Relaxed structures from a DFT study of interstitial Zn in C (Fd-3m)

They can include metastable forms and reference structures, such as a clean host or a free molecule. Learned potentials proposed many of the starting structures, and made any amorphous part.

A periodic cell (C280Zn, charge -1, net moment 1 μB), relaxed in r2SCAN with forces of up to 0.13 eV/Å left:
281
Lattice="0 -7.1195 10.6792 -7.1195 -10.6792 0 10.6792 0 -7.1195" pbc="T T T"
C 4.005 -10.232 -6.671
C 9.367 -1.365 -6.671
C 3.116 -9.336 -5.782
C 4.899 -7.56 -5.783
C 6.676 -5.786 -5.783
C 8.456 -4.011 -5.782
C 8.479 -0.501 -5.798
C 2.218 -10.216 -4.903
C 4.011 -8.445 -4.89
C 5.788 -6.672 -4.891
C 7.566 -4.899 -4.892
C 5.787 -3.126 -4.894
C 9.35 -3.125 -4.892
C 7.569 -1.371 -4.894
C 3.108 -11.116 -4.008
C 1.384 -9.287 -3.965
C 4.895 -9.339 -4.003
C 6.676 -7.563 -4.003
C 3.143 -7.539 -3.992
C 4.906 -5.776 -3.998
C 6.678 -4.01 -4.001
C 4.884 -2.249 -3.999
C 8.457 -2.24 -4.004
C 6.653 -0.511 -3.991
C 2.221 -12.012 -3.122
C 0.433 -10.213 -3.134
C 3.999 -10.225 -3.114
C 5.787 -8.452 -3.114
C 2.263 -8.433 -3.077
C 4.021 -6.663 -3.104
C 7.567 -6.676 -3.113
C 2.236 -4.872 -3.099
C 5.792 -4.895 -3.108
C 4.005 -3.12 -3.105
C 7.568 -3.125 -3.11
C 5.781 -1.368 -3.095
C 0.46 -6.586 -3.036
C 3.113 -12.903 -2.231
C -2.225 -11.128 -2.224
C 1.329 -11.116 -2.24
C 4.883 -11.117 -2.232
C -0.444 -9.332 -2.232
C 3.129 -9.332 -2.211
C 4.903 -7.561 -2.219
C 1.346 -7.536 -2.197
C 3.121 -5.776 -2.215
C 6.679 -5.786 -2.221
C -0.442 -5.733 -2.181
C 1.338 -3.989 -2.21
C 4.898 -4.008 -2.217
C 8.458 -4.01 -2.223
C 3.116 -2.223 -2.218
C 6.673 -2.241 -2.215
C 2.228 -13.795 -1.341
C 0.443 -12.011 -1.343
C 3.999 -12.014 -1.34
C -1.334 -10.226 -1.344
C 2.222 -10.229 -1.341
C 5.779 -10.238 -1.343
C -3.114 -8.453 -1.337
C 4.013 -8.455 -1.33
C 7.565 -8.456 -1.337
C 0.447 -8.445 -1.333
C -1.334 -6.664 -1.327
C 2.231 -6.664 -1.321
C 5.79 -6.677 -1.332
C 0.444 -4.87 -1.309
C 4.009 -4.894 -1.327
C 7.569 -4.899 -1.333
C 2.229 -3.108 -1.325
C 5.788 -3.123 -1.325
C 4.005 -1.335 -1.331
C 3.123 -14.688 -0.455
C 1.337 -12.903 -0.454
C -0.447 -11.113 -0.459
C 3.11 -11.126 -0.453
C 4.895 -9.356 -0.458
C 4.889 -12.906 -0.448
C -4.004 -11.124 -0.441
C -2.227 -9.342 -0.448
C 1.332 -9.34 -0.45
C -4.006 -7.564 -0.446
C -0.448 -7.56 -0.444
C 3.116 -7.564 -0.446
C 6.675 -7.572 -0.448
C -2.227 -5.783 -0.441
C 1.329 -5.774 -0.441
C 4.896 -5.789 -0.443
C 8.459 -5.789 -0.447
C -0.441 -3.995 -0.429
C 3.116 -4.004 -0.439
C 6.678 -4.011 -0.442
C 1.339 -2.223 -0.436
C 4.897 -2.224 -0.442
C 0.451 -13.791 0.433
C 4.003 -13.795 0.442
C -1.33 -11.997 0.428
C 2.223 -12.014 0.438
C 5.782 -12.019 0.439
C -3.116 -10.232 0.445
C 0.443 -10.229 0.436
C 4.001 -10.243 0.435
C -4.895 -8.452 0.445
C -1.339 -8.453 0.442
C 2.221 -8.456 0.439
C 5.781 -8.484 0.421
C -3.116 -6.675 0.446
C 0.44 -6.674 0.444
C 4 -6.687 0.434
C 7.565 -6.679 0.444
C 2.213 -4.898 0.438
C 5.788 -4.902 0.448
C 9.362 -4.895 0.429
C -1.334 -4.895 0.45
C 0.452 -3.116 0.457
C 4.011 -3.118 0.454
C 2.228 -1.334 0.452
C 1.367 -14.69 1.305
C -4 -12.906 1.342
C -0.445 -12.873 1.305
C 3.116 -12.905 1.329
C -5.785 -11.122 1.339
C -2.226 -11.121 1.331
C 1.333 -11.118 1.326
C 4.891 -11.136 1.325
C 3.107 -9.354 1.323
C 6.672 -9.375 1.308
C -4.006 -9.341 1.335
C -0.451 -9.344 1.329
C -2.228 -7.565 1.334
C 1.324 -7.57 1.329
C 4.891 -7.61 1.293
C 8.45 -7.575 1.331
C -0.447 -5.787 1.337
C 3.085 -5.79 1.306
C 6.671 -5.793 1.332
C 10.233 -5.787 1.337
C 1.338 -4.007 1.339
C 4.904 -4.014 1.339
C -0.432 -2.237 1.339
C 3.998 -15.572 2.233
C -1.3 -13.761 2.2
C 2.235 -13.787 2.22
C -6.676 -12.012 2.227
C -3.112 -12.014 2.229
C 0.45 -11.997 2.216
C 4.005 -12.017 2.218
C 5.78 -10.256 2.21
C -4.895 -10.231 2.226
C -1.338 -10.233 2.221
C 2.221 -10.236 2.216
C -3.116 -8.454 2.225
C 0.435 -8.46 2.219
C 3.992 -8.481 2.209
C 7.56 -8.508 2.187
C -1.337 -6.677 2.224
C 2.206 -6.689 2.216
C 5.758 -6.741 2.174
C 9.34 -6.679 2.231
C 0.446 -4.9 2.226
C 3.972 -4.935 2.195
C 7.597 -4.874 2.197
C 2.229 -3.119 2.231
C -0.281 -14.539 2.986
C 6.667 -7.663 3.041
C 4.747 -5.965 2.974
C 1.316 -16.472 3.125
C 3.112 -14.68 3.12
C -5.786 -12.902 3.116
C -2.219 -12.9 3.122
C 1.37 -12.858 3.115
C 4.895 -12.904 3.114
C -4.008 -11.121 3.116
C -0.45 -11.12 3.112
C 3.12 -11.12 3.108
C 6.673 -11.135 3.112
C 1.316 -9.358 3.109
C 4.882 -9.378 3.096
C 8.459 -9.363 3.112
C -2.227 -9.344 3.113
C -0.45 -7.568 3.112
C 3.066 -7.613 3.107
C -2.224 -5.788 3.116
C 1.329 -5.792 3.113
C -0.442 -4.011 3.116
C 3.115 -4.015 3.123
Zn -1.386 -15.564 3.946
C 7.584 -6.856 3.925
C 2.221 -15.561 4.028
C -3.141 -13.763 4.037
C 4.012 -13.786 4.009
C 0.499 -13.729 3.988
C -4.912 -12 4.007
C -1.335 -12.006 4.006
C 2.247 -11.987 4.002
C 5.786 -12.018 4.006
C -3.117 -10.232 4.004
C 0.436 -10.238 4.002
C 3.999 -10.248 3.998
C 7.565 -10.25 4.002
C -1.337 -8.456 4.003
C 2.194 -8.486 3.998
C 5.761 -8.518 3.979
C 0.44 -6.681 4.003
C 3.944 -6.746 3.975
C -1.333 -4.9 4.005
C 2.223 -4.903 4.003
C 0.445 -3.116 4.003
C 6.598 -6.339 4.816
C 1.431 -14.564 4.92
C -4.034 -12.876 4.891
C -0.445 -12.881 4.901
C 3.153 -12.862 4.901
C -2.228 -11.118 4.896
C 1.33 -11.121 4.897
C 4.901 -11.123 4.896
C 3.081 -9.381 4.894
C 6.672 -9.37 4.89
C -4.006 -9.344 4.893
C -0.45 -9.345 4.895
C 4.804 -7.683 4.881
C -2.224 -7.567 4.894
C 1.325 -7.574 4.893
C -0.445 -5.789 4.894
C 3.105 -5.796 4.89
C 1.335 -4.009 4.892
C -2.357 -14.537 5.059
C -0.306 -15.879 5.299
C -3.146 -15.558 5.815
C -4.905 -13.793 5.787
C -1.353 -13.722 5.844
C 2.291 -13.718 5.797
C -3.124 -12 5.789
C 0.446 -11.999 5.792
C 4.027 -11.995 5.79
C -1.337 -10.23 5.786
C 2.211 -10.247 5.788
C 0.44 -8.457 5.786
C 3.953 -8.517 5.78
C 5.681 -6.891 5.781
C -1.334 -6.679 5.784
C 2.218 -6.682 5.784
C 0.448 -4.897 5.779
C 0.654 -15.291 5.973
C -2.221 -16.48 6.651
C -4.035 -14.691 6.705
C -2.226 -12.854 6.712
C 1.353 -12.858 6.698
C -4.009 -11.125 6.668
C -0.446 -11.11 6.684
C 3.12 -11.118 6.683
C -2.227 -9.345 6.674
C 1.33 -9.344 6.679
C -0.447 -7.568 6.676
C 3.103 -7.578 6.671
C 1.329 -5.789 6.677
C -0.404 -14.544 6.785
C -3.116 -17.36 7.561
C -4.913 -15.574 7.581
C -1.311 -15.557 7.562
C -3.12 -13.787 7.575
C -1.339 -11.981 7.593
C -3.119 -10.244 7.556
C 0.445 -10.226 7.572
C -1.335 -8.456 7.566
C 2.221 -8.457 7.569
C 0.443 -6.678 7.568
C -4.007 -16.465 8.455
C -5.796 -14.686 8.463
C -2.224 -14.678 8.454
C -4.009 -12.905 8.458
C -2.226 -11.113 8.465
C -0.445 -9.342 8.461
C 1.335 -7.566 8.458
C -4.893 -17.355 9.347
C -4.899 -13.794 9.347
C -3.117 -12.015 9.347
C 0.447 -8.454 9.35
C -1.333 -10.233 9.353
C -5.786 -16.463 10.236
C -0.441 -7.569 10.239

A periodic cell (C280Zn, charge +1, net moment 1 μB), relaxed in r2SCAN:
281
Lattice="0 -7.1195 10.6792 -7.1195 -10.6792 0 10.6792 0 -7.1195" pbc="T T T"
C 4.053 -10.256 -6.634
C 9.368 -1.388 -6.633
C 4.897 -7.568 -5.781
C 6.675 -5.787 -5.786
C 8.458 -4.017 -5.778
C 3.168 -9.352 -5.728
C 8.464 -0.5 -5.728
C 2.24 -10.249 -4.866
C 4.032 -8.46 -4.866
C 5.785 -6.675 -4.897
C 7.564 -4.901 -4.894
C 5.783 -3.118 -4.901
C 9.35 -3.135 -4.88
C 7.571 -1.364 -4.867
C 3.124 -11.132 -3.988
C 1.34 -9.346 -4
C 4.909 -9.344 -3.984
C 3.117 -7.567 -4.003
C 6.675 -7.565 -4.005
C 4.89 -5.787 -4.013
C 6.673 -4.007 -4.01
C 4.896 -2.224 -4.014
C 8.457 -2.242 -3.99
C 6.676 -0.448 -4.004
C 2.228 -12.016 -3.11
C 0.445 -10.229 -3.119
C 4.011 -10.237 -3.102
C 2.227 -8.454 -3.112
C 5.793 -8.456 -3.106
C 0.445 -6.677 -3.117
C 4 -6.675 -3.12
C 7.564 -6.677 -3.12
C 2.221 -4.901 -3.126
C 5.777 -4.895 -3.127
C 4.005 -3.116 -3.128
C 7.562 -3.119 -3.115
C 5.782 -1.331 -3.121
C 3.117 -12.901 -2.226
C -2.225 -11.121 -2.229
C 1.334 -11.111 -2.235
C 4.896 -11.125 -2.215
C -0.446 -9.34 -2.228
C 3.116 -9.343 -2.221
C 1.333 -7.565 -2.227
C 4.889 -7.566 -2.231
C -0.444 -5.789 -2.226
C 3.103 -5.786 -2.239
C 6.665 -5.784 -2.241
C 1.34 -4.016 -2.228
C 4.886 -4.003 -2.242
C 8.452 -4.002 -2.234
C 3.122 -2.232 -2.231
C 6.67 -2.216 -2.238
C 0.439 -11.987 -1.359
C 5.768 -6.672 -1.352
C 3.985 -4.897 -1.361
C 7.548 -4.883 -1.363
C 5.771 -3.102 -1.357
C 2.221 -13.778 -1.349
C 4.004 -12.013 -1.329
C -1.337 -10.226 -1.341
C 2.224 -10.229 -1.336
C 5.787 -10.236 -1.329
C -3.113 -8.452 -1.336
C 0.444 -8.453 -1.337
C 4.003 -8.454 -1.334
C 7.568 -8.465 -1.34
C -1.334 -6.676 -1.335
C 2.221 -6.677 -1.339
C 0.448 -4.904 -1.336
C 2.239 -3.134 -1.339
C 4.005 -1.333 -1.341
C 3.134 -14.66 -0.47
C 1.324 -12.859 -0.483
C -0.452 -11.108 -0.454
C 6.65 -7.585 -0.469
C 4.854 -5.778 -0.483
C 8.452 -5.784 -0.521
C 3.112 -4.012 -0.453
C 6.649 -3.98 -0.478
C 4.885 -2.215 -0.452
C 4.896 -12.901 -0.44
C -3.998 -11.126 -0.443
C 3.114 -11.117 -0.444
C -2.226 -9.339 -0.448
C 1.333 -9.341 -0.447
C 4.892 -9.346 -0.442
C -4.002 -7.564 -0.443
C -0.445 -7.564 -0.446
C 3.109 -7.566 -0.447
C -2.223 -5.788 -0.444
C 1.335 -5.79 -0.446
C -0.438 -4.019 -0.441
C 1.367 -2.261 -0.44
C 4.008 -13.787 0.449
C 0.41 -13.703 0.377
C -1.353 -11.986 0.436
C 2.219 -12 0.437
C 5.786 -12.014 0.449
C -3.117 -10.225 0.445
C 0.441 -10.226 0.441
C 4.003 -10.233 0.447
C -1.335 -8.452 0.444
C 2.222 -8.454 0.444
C 5.778 -8.46 0.449
C -3.113 -6.676 0.445
C 0.446 -6.677 0.445
C 3.993 -6.673 0.436
C 7.521 -6.706 0.358
C -1.332 -4.903 0.448
C 2.224 -4.9 0.443
C 5.696 -4.862 0.377
C 9.375 -4.85 0.358
C 3.984 -3.1 0.438
C -4.886 -8.455 0.453
C 0.456 -3.136 0.453
C 2.235 -1.341 0.45
C 1.25 -14.504 1.283
C -4.013 -12.896 1.337
C -0.481 -12.853 1.322
C 3.109 -12.894 1.334
C -2.237 -11.106 1.333
C 1.33 -11.113 1.332
C 4.893 -11.125 1.337
C 6.672 -9.356 1.338
C -4.001 -9.341 1.341
C -0.447 -9.339 1.333
C 3.113 -9.342 1.335
C -2.224 -7.564 1.335
C 1.335 -7.565 1.334
C 4.887 -7.562 1.333
C -0.443 -5.79 1.337
C 3.11 -5.785 1.333
C 6.496 -5.701 1.284
C 1.339 -4.015 1.339
C 4.849 -3.972 1.323
C -5.759 -11.134 1.359
C 8.488 -7.684 1.352
C 10.352 -5.818 1.35
C -0.432 -2.257 1.36
Zn 8.385 -5.714 1.7
C 0.091 -15.219 2.05
C 4.033 -15.576 2.237
C 2.203 -13.768 2.224
C -1.41 -13.718 2.231
C -6.665 -12.024 2.24
C -3.136 -11.989 2.228
C 0.432 -11.994 2.221
C 4.002 -12.012 2.225
C -4.885 -10.231 2.241
C -1.339 -10.225 2.224
C 2.223 -10.23 2.224
C 5.783 -10.24 2.227
C -3.112 -8.453 2.227
C 0.445 -8.453 2.224
C 4.003 -8.454 2.224
C 7.568 -8.486 2.238
C -1.333 -6.677 2.225
C 2.225 -6.676 2.224
C 5.761 -6.654 2.225
C 0.448 -4.903 2.228
C 3.989 -4.884 2.222
C 2.223 -3.115 2.228
C 9.527 -6.859 2.376
C 3.103 -14.702 3.115
C -0.541 -14.587 3.142
C -5.781 -12.908 3.124
C -2.267 -12.86 3.117
C 1.322 -12.886 3.119
C 4.891 -12.907 3.114
C -4.01 -11.113 3.124
C -0.452 -11.112 3.115
C 3.112 -11.121 3.113
C 6.675 -11.13 3.117
C 8.467 -9.371 3.133
C -2.225 -9.341 3.116
C 1.335 -9.341 3.114
C 4.897 -9.343 3.113
C -0.443 -7.565 3.114
C 3.115 -7.562 3.114
C 6.694 -7.556 3.116
C -2.224 -5.788 3.114
C 1.338 -5.788 3.115
C 4.881 -5.772 3.12
C -0.441 -4.015 3.121
C 3.109 -4 3.118
C 1.55 -16.68 3.409
C -1.347 -15.563 4.01
C -3.126 -13.784 4.009
C 0.435 -13.78 4.009
C 3.999 -13.8 4.001
C -4.896 -12.013 4.014
C -1.344 -12.002 4.006
C 2.22 -12.009 4.004
C 5.783 -12.018 4.004
C -3.113 -10.233 4.009
C 0.444 -10.23 4.004
C 4.005 -10.233 4.002
C 7.568 -10.248 4.013
C -1.332 -8.457 4.002
C 2.227 -8.454 4.003
C 5.791 -8.451 4.001
C 0.45 -6.678 4.002
C 4.004 -6.671 4.005
C -1.333 -4.9 4.004
C 2.226 -4.895 4.005
C 0.448 -3.118 4.009
C 2.277 -15.603 4.074
C 7.594 -6.729 4.075
C -0.435 -16.464 4.898
C -2.233 -14.68 4.902
C 1.335 -14.692 4.897
C -4.009 -12.902 4.903
C -0.449 -12.895 4.9
C 3.109 -12.907 4.889
C -2.225 -11.121 4.899
C 1.333 -11.121 4.893
C 4.893 -11.127 4.89
C 6.679 -9.351 4.897
C -4 -9.348 4.898
C -0.444 -9.345 4.895
C 3.117 -9.343 4.89
C -2.224 -7.572 4.886
C 1.339 -7.566 4.893
C 4.9 -7.561 4.89
C -0.438 -5.788 4.888
C 3.117 -5.783 4.894
C 1.34 -4.006 4.894
C -3.117 -15.572 5.788
C 0.448 -15.575 5.787
C -4.895 -13.794 5.79
C -1.337 -13.792 5.786
C 2.223 -13.798 5.782
C -3.114 -12.015 5.789
C 0.443 -12.012 5.784
C 4.001 -12.017 5.777
C -1.332 -10.239 5.784
C 2.226 -10.235 5.779
C 0.45 -8.459 5.783
C 4.009 -8.454 5.777
C -1.325 -6.686 5.764
C 2.233 -6.676 5.78
C 5.789 -6.673 5.783
C 0.456 -4.897 5.776
C -2.223 -16.463 6.673
C -4.004 -14.684 6.678
C -0.445 -14.684 6.673
C -2.225 -12.905 6.677
C 1.332 -12.907 6.669
C -4.003 -11.127 6.679
C -0.442 -11.128 6.676
C 3.113 -11.126 6.666
C -2.22 -9.359 6.672
C 1.34 -9.349 6.673
C -0.438 -7.572 6.676
C 3.122 -7.566 6.67
C 1.35 -5.788 6.669
C -3.111 -17.353 7.561
C -4.889 -15.575 7.566
C -1.334 -15.572 7.562
C -3.114 -13.794 7.566
C -1.333 -12.018 7.566
C -3.112 -10.243 7.568
C 0.455 -10.248 7.563
C -1.312 -8.491 7.56
C 2.239 -8.464 7.56
C 0.481 -6.697 7.558
C -3.999 -16.465 8.455
C -5.775 -14.68 8.457
C -2.223 -14.683 8.454
C -4.003 -12.905 8.456
C -2.221 -11.132 8.458
C -0.422 -9.373 8.462
C 1.362 -7.588 8.459
C -4.881 -17.36 9.347
C -4.891 -13.793 9.347
C -3.113 -12.018 9.347
C -1.326 -10.252 9.351
C 0.503 -8.513 9.359
C -5.762 -16.474 10.251
C -0.33 -7.681 10.305

A periodic cell (C128Zn, charge +2), relaxed in HSE06 with forces of up to 0.28 eV/Å left:
129
Lattice="7.1195 -7.1195 0 7.1195 0 7.1195 0 -7.1195 7.1195" pbc="T T T"
C 4.895 -3.998 1.349
C 3.116 -2.226 1.334
C 1.337 -0.445 1.336
C 6.684 -5.787 1.351
C 7.564 -8.454 2.226
C 5.784 -6.676 2.233
C 4.003 -4.895 2.232
C 2.226 -3.116 2.225
C 6.675 -7.564 3.116
C 4.895 -5.785 3.119
C 8.44 -5.786 3.106
C 3.117 -4.007 3.116
C 6.673 -4.006 3.116
C 1.337 -2.225 3.115
C 4.894 -2.239 3.107
C 3.065 -0.496 3.065
C 7.582 -10.216 4
C 9.326 -8.472 4.002
C 5.784 -8.447 4.004
C 4.004 -6.674 4.005
C 7.555 -6.675 4.005
C 2.231 -4.894 4.005
C 5.783 -4.896 4.006
C 4.003 -3.123 4.004
C 6.684 -9.329 4.893
C 4.895 -7.561 4.895
C 8.44 -7.573 4.894
C 3.119 -5.785 4.895
C 6.671 -5.785 4.896
C 10.09 -5.787 4.894
C 1.351 -3.996 4.894
C 4.895 -4.009 4.895
C 8.441 -3.997 4.895
C 3.106 -2.241 4.895
C 6.683 -2.239 4.896
C 4.892 -0.594 4.903
C 7.602 -12.001 5.798
C 5.796 -10.197 5.796
C 9.344 -10.236 5.786
C 7.561 -8.453 5.785
C 11.108 -8.494 5.8
C 4.003 -8.448 5.785
C 2.231 -6.676 5.785
C 5.782 -6.675 5.784
C 9.305 -6.689 5.798
C 4.004 -4.896 5.784
C 7.557 -4.894 5.785
C 5.785 -3.122 5.785
C 6.675 -11.124 6.675
C 4.894 -9.331 6.682
C 8.453 -9.345 6.675
C 3.117 -7.564 6.673
C 6.674 -7.564 6.674
C 10.232 -7.567 6.678
C 1.351 -5.786 6.684
C 4.895 -5.785 6.671
C 8.441 -5.784 6.683
C 3.116 -4.006 6.674
C 6.675 -4.006 6.673
C 10.189 -3.959 6.722
C 4.896 -2.242 6.684
C 8.457 -2.227 6.675
C 6.728 -0.498 6.728
C 12.017 -5.793 6.82
C 7.581 -13.798 7.583
C 5.796 -12.004 7.602
C 9.344 -12.014 7.564
C 4.001 -10.22 7.58
C 7.563 -10.233 7.566
C 11.122 -10.236 7.564
C 2.225 -8.454 7.563
C 5.783 -8.454 7.563
C 9.339 -8.457 7.567
C 12.906 -8.473 7.582
C 4.003 -6.676 7.557
C 7.562 -6.675 7.563
C 11.11 -6.69 7.603
C 5.785 -4.894 7.557
C 9.329 -4.893 7.58
C 7.564 -3.116 7.564
C 4.894 -7.573 8.44
C 3.106 -5.786 8.438
C 6.684 -5.783 8.44
C 4.896 -3.996 8.438
C 8.454 -11.125 8.455
C 6.673 -9.344 8.455
C 10.234 -9.345 8.454
C 8.453 -7.564 8.455
C 12.016 -7.575 8.471
C 10.227 -5.785 8.47
C 8.457 -4.005 8.453
C 6.676 -2.225 8.454
C 9.327 -13.797 9.328
C 7.561 -12.014 9.346
C 11.108 -12 9.305
C 5.783 -10.236 9.346
C 9.341 -10.233 9.343
C 12.906 -10.216 9.326
C 4 -8.471 9.328
C 7.563 -8.455 9.344
C 11.122 -8.454 9.346
C 5.794 -6.685 9.307
C 9.344 -6.676 9.346
C 7.581 -4.891 9.326
C 4.894 -5.777 10.083
C 10.233 -11.122 10.233
C 8.454 -9.345 10.235
C 12.016 -9.329 10.225
C 6.674 -7.564 10.235
C 10.236 -7.564 10.236
C 8.47 -5.783 10.226
C 6.729 -3.951 10.181
C 11.002 -13.902 11.02
C 13.013 -11.891 11.009
C 9.306 -12.002 11.111
C 7.561 -10.236 11.125
C 11.11 -10.197 11.111
C 5.793 -8.491 11.115
C 9.344 -8.454 11.124
C 7.601 -6.686 11.113
Zn 12.03 -12.91 12.004
C 12.018 -10.978 12.007
C 10.227 -9.33 12.014
C 8.47 -7.574 12.016
C 6.826 -5.781 12.015
C 9.329 -10.22 12.906
C 7.581 -8.472 12.909
C 13.008 -13.908 13.029
C 11.013 -11.915 13.009

A periodic cell (C128Zn, charge +1, net moment 1 μB), relaxed in HSE06:
129
Lattice="7.1195 -7.1195 0 7.1195 0 7.1195 0 -7.1195 7.1195" pbc="T T T"
C 4.897 -4.018 1.332
C 3.122 -2.229 1.338
C 1.357 -0.454 1.35
C 6.715 -5.791 1.374
C 7.571 -8.462 2.235
C 5.794 -6.686 2.244
C 4.009 -4.901 2.224
C 2.229 -3.12 2.228
C 6.68 -7.57 3.124
C 4.899 -5.789 3.117
C 8.432 -5.78 3.092
C 3.121 -4.011 3.113
C 6.67 -4.007 3.108
C 1.341 -2.23 3.12
C 4.898 -2.239 3.105
C 3.099 -0.467 3.094
C 7.57 -10.232 4.008
C 5.782 -8.451 4.003
C 9.342 -8.461 4.009
C 4.005 -6.674 4.002
C 7.56 -6.674 4.003
C 2.231 -4.898 4.002
C 5.782 -4.897 4.002
C 4.006 -3.123 4.002
C 10.064 -5.708 4.842
C 6.674 -9.34 4.893
C 4.895 -7.561 4.892
C 8.45 -7.564 4.893
C 3.12 -5.787 4.893
C 6.671 -5.785 4.892
C 1.347 -4.005 4.893
C 4.897 -4.01 4.893
C 8.418 -3.982 4.882
C 3.116 -2.236 4.894
C 6.682 -2.238 4.895
C 4.924 -0.558 4.907
C 7.591 -12.016 5.791
C 5.766 -10.213 5.782
C 9.345 -10.237 5.782
C 7.562 -8.453 5.78
C 11.124 -8.483 5.792
C 3.999 -8.444 5.779
C 2.233 -6.677 5.784
C 5.782 -6.674 5.781
C 9.321 -6.658 5.782
C 4.005 -4.897 5.782
C 7.552 -4.89 5.779
C 5.785 -3.124 5.784
C 6.665 -11.142 6.668
C 4.888 -9.334 6.675
C 8.454 -9.344 6.666
C 3.119 -7.564 6.674
C 6.674 -7.564 6.669
C 10.251 -7.555 6.668
C 1.353 -5.794 6.683
C 4.896 -5.785 6.67
C 8.444 -5.777 6.676
C 3.117 -4.008 6.671
C 6.674 -4.008 6.674
C 10.153 -3.923 6.699
C 4.904 -2.243 6.684
C 8.449 -2.218 6.678
C 6.777 -0.547 6.739
C 12.228 -6 6.958
C 7.605 -13.813 7.596
C 5.832 -12.043 7.622
C 9.346 -12.015 7.561
C 4.001 -10.23 7.565
C 7.557 -10.237 7.551
C 11.123 -10.238 7.561
C 2.232 -8.457 7.568
C 5.781 -8.454 7.558
C 12.921 -8.496 7.596
C 9.344 -8.449 7.552
C 4.005 -6.675 7.559
C 7.562 -6.673 7.558
C 11.149 -6.723 7.621
C 5.784 -4.896 7.559
C 9.338 -4.892 7.565
C 7.566 -3.123 7.568
C 8.449 -11.125 8.442
C 6.671 -9.347 8.444
C 10.235 -9.34 8.442
C 4.896 -7.569 8.444
C 8.457 -7.561 8.444
C 3.114 -5.785 8.444
C 6.68 -5.785 8.444
C 4.896 -4.003 8.444
C 12.019 -7.606 8.494
C 10.248 -5.787 8.451
C 8.459 -4.011 8.457
C 6.685 -2.246 8.469
C 9.342 -13.794 9.34
C 7.568 -12.017 9.346
C 11.111 -12.003 9.317
C 5.781 -10.242 9.334
C 9.331 -10.223 9.32
C 12.903 -10.233 9.339
C 4.006 -8.464 9.336
C 7.563 -8.455 9.332
C 11.125 -8.46 9.346
C 5.791 -6.682 9.32
C 9.35 -6.673 9.334
C 7.573 -4.897 9.335
C 10.214 -11.104 10.201
C 8.448 -9.339 10.224
C 12.009 -9.322 10.212
C 6.678 -7.568 10.227
C 10.236 -7.56 10.228
C 4.895 -5.784 10.159
C 8.469 -5.787 10.224
C 6.698 -3.987 10.212
C 11.082 -13.826 11.042
C 12.936 -11.97 11.04
C 9.266 -11.986 11.062
C 7.548 -10.229 11.114
C 11.095 -10.158 11.062
C 5.798 -8.485 11.111
C 9.337 -8.441 11.114
C 7.593 -6.69 11.11
C 11.941 -10.957 11.959
C 10.212 -9.308 12.002
C 8.467 -7.571 12.014
C 6.787 -5.813 12.023
Zn 11.949 -12.836 12.367
C 10.775 -11.671 12.722
C 9.291 -10.182 12.91
C 7.596 -8.488 12.913
C 13.076 -13.972 13.048
